DFT results

CaFeCrO<sub>4</sub> (space group Imma)
functional: PBE
theoretical bandgap: 0.46 eV

Ba<sub>2</sub>FeNbO<sub>6</sub> (space group Cmmm)
functional: r2SCAN+U
theoretical bandgap: 2.33 eV

α-CaF<sub>2</sub>
functional: HSE06
theoretical bandgap: 9.53 eV
experiment: band gap 12.1 eV

cubic sodium bromate (space group P2$_{1}$3, No. 198)
functional: DD-r2SCANH with spin-orbit coupling
theoretical bandgap: 8.49 eV
experiment: optical gap 4.85 eV (single crystal, fundamental absorption, indirect transitions, optical absorption)

Ag<sub>3</sub>Au<sub>2</sub>SbTe<sub>4</sub> (space group Cmc2<sub>1</sub>)
functional: r2SCAN+rVV10
theoretical bandgap: 0.00 eV

MgBrCl (space group P2/m)
functional: HSE06+D3
theoretical bandgap: 6.27 eV

NaReO<sub>4</sub> (space group I4<sub>1</sub>/amd)
functional: optB86b-vdW
theoretical bandgap: 4.03 eV

NaSrBr<sub>3</sub> (space group R-3)
functional: HSE06
theoretical bandgap: 5.68 eV

CsCuSe (space group Cmcm)
functional: DD-r2SCANH with spin-orbit coupling
theoretical bandgap: 3.54 eV

γ-Li<sub>3</sub>N
functional: HSE06
theoretical bandgap: 4.95 eV
experiment: Li3N (P6/mmm): band gap 2.2 eV (300 K)

Ca<sub>2</sub>Lu<sub>2</sub>O<sub>5</sub> (space group R-3m)
functional: r2SCAN
theoretical bandgap: 4.37 eV

chalcopyrite ZnGeN<sub>2</sub>
functional: HSE06
theoretical bandgap: 3.04 eV
experiment: ZnGeN2 (Pna21): band gap 3.42 eV (powder)

BaPdF<sub>4</sub> (space group I4/mcm)
functional: HSE06
theoretical bandgap: 3.81 eV

CrCo2NaS4 (space group R-3m)
functional: r2SCAN
theoretical bandgap: 0.85 eV

Tl<sub>2</sub>CdGeSe<sub>4</sub> (space group I-42m)
functional: HSEsol
theoretical bandgap: 0.99 eV
experiment: band gap 1.71 eV (tetragonal)

CaBe<sub>2</sub>AsP (space group P3m1)
functional: HSE06
theoretical bandgap: 1.24 eV

Y<sub>2</sub>SeS<sub>2</sub> (space group Immm)
functional: r2SCAN
theoretical bandgap: 2.26 eV

Pb<sub>2</sub>HgCl<sub>6</sub> (space group C2/m), spin-paired calculation
functional: r2SCAN
theoretical bandgap: 3.00 eV

Ca2VReO6 (space group P21/c)
functional: r2SCAN+U
theoretical bandgap: 0.20 eV

ZrMnAl<sub>2</sub> (space group P4/mmm)
functional: r2SCAN
theoretical bandgap: 0.00 eV

Mn<sub>5</sub>Co<sub>2</sub>GaC (space group I4mm)
functional: r2SCAN
theoretical bandgap: 0.00 eV

SrRbCl3 (space group Pm-3m)
functional: r2SCAN0
theoretical bandgap: 7.07 eV

NaBa<sub>3</sub>TaO<sub>6</sub> (space group R-3c)
functional: r2SCANh
theoretical bandgap: 4.71 eV

CsLuI<sub>4</sub> (space group P2/c)
functional: HSEsol
theoretical bandgap: 4.23 eV

LiGaBr<sub>3</sub> (space group P2<sub>1</sub>/m)
functional: r2SCAN+rVV10
theoretical bandgap: 3.59 eV

NaBiTi<sub>2</sub>O<sub>6</sub> (space group P4mm)
functional: HSE06
theoretical bandgap: 3.84 eV
experiment: NaBiTi2O6 (alloy, R3c): band gap 3.26 eV (diffuse reflectance)

Cs<sub>2</sub>LiCo(CN)<sub>6</sub> (space group Fm-3m)
functional: HSE06
theoretical bandgap: 6.77 eV

Li<sub>2</sub>CN<sub>2</sub> (space group I4/mmm)
functional: HSE06
theoretical bandgap: 4.88 eV

Hg<sub>3</sub>Se<sub>2</sub>Cl<sub>2</sub> (space group I2<sub>1</sub>3)
functional: r2SCAN
theoretical bandgap: 2.27 eV
experiment: band gap 3.2 eV

Cs4PtCN2 (space group C2/m)
functional: HSE06
theoretical bandgap: 2.16 eV

Eu2Sn (space group P63/mmc)
functional: r2SCAN+rVV10
theoretical bandgap: 0.00 eV

tetragonal scheelite LuNbO<sub>4</sub>
functional: G0W0 with spin-orbit coupling
theoretical bandgap: 5.74 eV